First-principles data

Q: What does PBEsol give for tetragonal SrNi2SiGe (space group No. 107)?
A: The softest optical mode frequency at q = 0 (negative if unstable) is 94.68 cm-1.

Q: What does rigid-ion Morse (force field) give for NiTiO3 (space group R3) (remark: without LO-TO splitting)?
A: The highest Γ-point phonon frequency is 803 cm-1.
Experiment gives NiTiO3 (R-3) a highest zone-centre phonon of 705 cm⁻¹ (powder, Raman spectroscopy).

Q: What does GAM give for orthorhombic FePtPd3Ni3 (space group No. 25)?
A: The total magnetic moment per atom is 0.84 μ_B/atom.

Q: What does PBEsol give for tetragonal germanium disulfide (space group No. 92)?
A: The harmonic mean of the directional hole effective masses is 0.773 m0.

Q: What does r2SCAN+D3(BJ) give for monoclinic C4H7BrINS2 (space group No. 9) (-1.5% uniaxial strain along [100])?
A: The harmonic mean of the directional hole effective masses is 2.162 m0.

Task: estimate the MACE-MPA-0 (machine-learned potential) result for trigonal Co4NiCu5 (space group No. 156).
Answer: volume 11.4 A^3/atom

Task: estimate the EV93 result for orthorhombic zinc germanium phosphide (space group No. 31).
Answer: median ħω of optical transitions 3.895 eV

Task: estimate the PBEsol result for tetragonal HfZrZn12In2 (space group No. 139).
Answer: single-crystal elastic constant C33 102.2 GPa, single-crystal elastic constant C44 21.58 GPa, isotropic Poisson ratio (VRH) 0.343, longitudinal sound velocity vl (polycrystalline) 3.939 km/s, polycrystalline transverse sound velocity 1.927 km/s and θD from elastic constants 254.0 K

Q: What does SevenNet-0 (machine-learned potential) give for tetragonal Pb2SnSTe2 (space group No. 139)?
A: The heat of formation is -0.38 eV per atom.

Task: estimate the LDA result for K2HgTiSe4 (space group I-42m).
Answer: volume 24.9 A^3/atom

Q: What does PET-MAD-S 1.6 (machine-learned potential) give for AuNi2InSn4 (space group P-3m1)?
A: The volume is 20.6 A^3/atom.

Task: estimate the r2SCAN+D3(BJ) result for trigonal Zr2TiSe3Te3 (space group No. 156) (at 4.5 GPa).
Answer: volume 24.2 A^3/atom

Task: estimate the r2SCAN0 result for SiO2 (space group Ama2) (at 4 GPa).
Answer: calculated Eg (direct) 9.028 eV
In the lab, SiO2 (P42/mnm) at ambient pressure shows an optical gap of 8.75 eV (single crystal, 290 K, optical absorption threshold).

Q: What does r2SCAN give for rhombohedral LaRu2FeO6 (space group No. 146)?
A: The volume is 11.6 A^3/atom.

Task: estimate the optB88-vdW result for MnIrO4 (space group P21).
Answer: calculated E_gap 0.00 eV

Task: estimate the MACE-MPA-0 (machine-learned potential) result for orthorhombic HfNb11 (space group No. 71).
Answer: softest optical mode frequency at q = 0 (negative if unstable) 74.83 cm-1

Task: estimate the LDA+U result for trigonal Cu2GaAlO4 (space group No. 164).
Answer: calculated E_gap 1.74 eV
Experiment gives CuAl0.5Ga0.5O2 (alloy, R-3m) a band gap of 2.84 eV (optical absorption).

Q: What does PBEsol give for tetragonal KIn3Sb2Te2 (space group No. 115)?
A: The D_calc is 4.703 g/cm^3, the mean nearest-neighbour (NN) spacing is 2.888 angstrom, the a-axis length is 4.593 angstrom, the cell parameter along the c axis is 14.77 angstrom and the ⟨d⟩ from the K site to its 4 NNs is 3.386 angstrom.

Task: estimate the r2SCAN result for LuTaO4 (space group Cmc21) (+3% uniaxial strain along [001], other dimensions held).
Answer: average electron effective mass 1.62 m0

Task: estimate the HSE06+D3(BJ) result for Te3As4 (space group R-3m) (-2.4% biaxial strain in the (0001) plane) (remark: doubtful: the k-mesh, or the interpolation on it, may be too coarse).
Answer: electronic density of states near the Fermi level (within about 0.2 eV) 0.105 states/eV per atom

Task: estimate the EAM (force field) result for tetragonal TiTa4W5 (space group No. 123).
Answer: GH 101.8 GPa, aggregate Young's modulus Y (VRH) 266.6 GPa, single-crystal elastic constant C11 340.1 GPa, single-crystal elastic constant C12 181.6 GPa, single-crystal elastic constant C13 179.9 GPa and single-crystal elastic constant C33 335.7 GPa

Task: estimate the r2SCAN result for monoclinic Hf2IrAl5 (space group No. 12).
Answer: ⟨d⟩ from the Hf site to its 12 NNs 2.877 angstrom

Task: estimate the vdW-DF2 result for Ni8AuInSn2 (space group P3m1).
Answer: electronic density of states near the Fermi level (within about 0.4 eV) 1.111 states/eV per atom

Task: estimate the r2SCAN result for orthorhombic tin telluride (space group No. 62).
Answer: absorption edge at α = 10 μm⁻¹ 1.282 eV, R(589 nm) 53.11 %, n(589 nm) 4.799, k (589 nm) 2.704, n(193 nm) 0.963 and k (193 nm) 1.836
Measurements on SnTe (Fm-3m) find a refractive index of 6.5 (at 1000 nm, 298 K).

Q: What does r2SCAN give for CsCl-type TiRu?
A: The volume is 14.5 A^3/atom.
When it is measured, the volume is 14.42 Å³/atom (diffraction).

Q: What does r2SCAN+D3(BJ) give for orthorhombic carbon disulfide (space group No. 64)?
A: The absorption edge at α = 10 μm⁻¹ is 3.384 eV, the R(589 nm) is 16.89 %, the n(589 nm) is 2.396, the k (589 nm) is 0.000, the n(193 nm) is 1.245 and the k (193 nm) is 0.048.

Q: What does DD-RSH-CAM give for orthorhombic K4Cu2AsSb (space group No. 38) (-1% uniaxial strain along [100])?
A: The calculated E_gap is 1.96 eV.

Q: What does r2SCAN give for orthorhombic Cr2Ir3Pt3 (space group No. 69)?
A: The D_calc is 18.45 g/cm^3, the mean nearest-neighbour (NN) spacing is 2.715 angstrom, the a-axis length is 7.671 angstrom, the lattice parameter b is 7.689 angstrom, the cell parameter along the c axis is 7.726 angstrom and the ⟨d⟩ from the Pt site to its 12 NNs is 2.721 angstrom.

Task: estimate the PET-OMat-S (machine-learned potential) result for monoclinic IrNi5 (space group No. 12).
Answer: softest optical mode frequency at q = 0 (negative if unstable) 138.4 cm-1

Q: What does LDA give for rhombohedral K4BeAsP (space group No. 160)?
A: The calculated Eg (direct) is 0.880 eV.

Task: estimate the r2SCAN+rVV10 result for VMnIrNi (space group Pmmm) (remark: doubtful).
Answer: heat of formation -0.40 eV per atom

Task: estimate the rev-vdW-DF2 result for trigonal W2Sn3S2Se8 (space group No. 156).
Answer: heat of formation -0.27 eV per atom